Calculations on AgLaBaTe₃ (No. 63) with r2SCAN+rVV10 yield a ρ of 6.22 g/cc, a formation energy with respect to competing phases of -35 meV atom⁻¹ and a cohesive energy of 4.42 eV/atom.
Calculations on GePN3 (Pna21) with r2SCAN+rVV10 yield a ρ of 4.11 g/cc, a formation energy with respect to competing phases of 27 meV atom⁻¹ and a cohesive energy of 4.72 eV/atom.
Calculations on Os₃Re (No. 194) with PBE yield an incompressibility of 395 GPa.
Calculations on BeK₄Sb₂ (No. 166) with r2SCAN+rVV10 yield a ρ of 2.44 g/cc, a formation energy with respect to competing phases of 0 meV atom⁻¹ and a cohesive energy of 2.36 eV/atom.
With PBE, we obtain for Pr3Mg3CuAg2 (P-62m) a ΔE_f of -0.23 eV/atom.
With an optimally tuned hybrid (PBE-based), we obtain for ZnTe (F-43m) a tuned short-range exact-exchange admixture of 30.9 % and a ⟨r²⟩ − ⟨r⟩² of the Wannier function used for tuning of 3.67 Å².
Calculations on K₂MnB₂O₆ (No. 166) with r2SCAN+rVV10 yield an atomic volume of 11.2 Å3/atom.
Calculations on Fe₂GeO₄ (No. 227) with r2SCAN+rVV10 yield a ΔE_f of -1.59 eV/atom.
With r2SCAN+U+rVV10, we obtain for CrCsCl₃ (No. 140) an atomic volume of 26.0 Å3/atom. Experimentally, CrCsCl3 (P63mc) has a volume of 28.38 Å³/atom (diffraction).
Calculations on Br₂N₂H₆ (No. 166) with r2SCAN+D4 yield an atomic volume of 12.5 Å3/atom.
Calculations on Tl₄BrCl₃ (No. 229) with r2SCAN+rVV10 yield an atomic volume of 28.2 Å3/atom.
With r²SCAN, we obtain for HfMnSb (Pnma) a ρ of 10.30 g/cc, a formation energy with respect to competing phases of 44 meV atom⁻¹, a cohesive energy of 4.42 eV/atom and a Fermi-level density of states of 0.65 per eV per atom.
Calculations on La₉Cs₂S₉ (No. 139) with r²SCAN yield an atomic volume of 31.1 Å3/atom.
With HSEsol, we obtain for ZnAl2Se4 (Amm2) an atomic volume of 23.5 Å3/atom. In experiments on ZnAl2Se4 (I-4), the volume is 23.58 Å³/atom (diffraction).
Calculations on CoMnS2 (Pna21) with r2SCAN+rVV10 yield a ρ of 3.83 g/cc, a formation energy with respect to competing phases of 19 meV atom⁻¹ and a cohesive energy of 4.43 eV/atom.
Calculations on BiSnBr2 (P21/m) with r2SCAN+rVV10 yield a ρ of 6.00 g/cc, a formation energy with respect to competing phases of 44 meV atom⁻¹ and a cohesive energy of 2.82 eV/atom.
Calculations on black orthorhombic PbCsI₃ with r2SCAN+rVV10 yield a ΔE_f of -1.17 eV/atom. As measured, it has a formation enthalpy of -538.9 kJ/mol (solution calorimetry in DMSO).
With r2SCAN+rVV10, we obtain for ZnMg₄S₅ (No. 166) an atomic volume of 17.2 Å3/atom.
With r2SCAN+D4, we obtain for Ge3TeSe2 (R3m) a magnetic moment per atom of 0.00 μB/atom.
With r²SCAN, we obtain for GaPd₃Zr₂Sb (No. 160) a magnetic moment per atom of 0.00 μB/atom.
Calculations on Rh₆MgAs₄ (No. 187) with HSE06 yield a calculated E_g of 0.00 eV.
Calculations on Pd₃Fe (No. 59) with r²SCAN yield an atomic volume of 14.4 Å3/atom.
With r2SCAN+rVV10, we obtain for ScNbI7 (C2/m) a ρ of 5.18 g/cc and a cohesive energy of 3.28 eV/atom.
With PBE, we obtain for V3Al (Fm-3m) (element: N) a mean binding energy of nitrogen atoms occupying interstitial voids of 2.22 eV/atom, a relative volume change on filling with nitrogen of 6.0 %, an E_hull of the N-filled phase (that phase excluded from the hull) of 126 meV atom⁻¹, an absolute value of the volume change per inserted nitrogen atom of 3.4 Å^3 and a mean binding energy of the N atoms taken up on filling of 2.22 eV.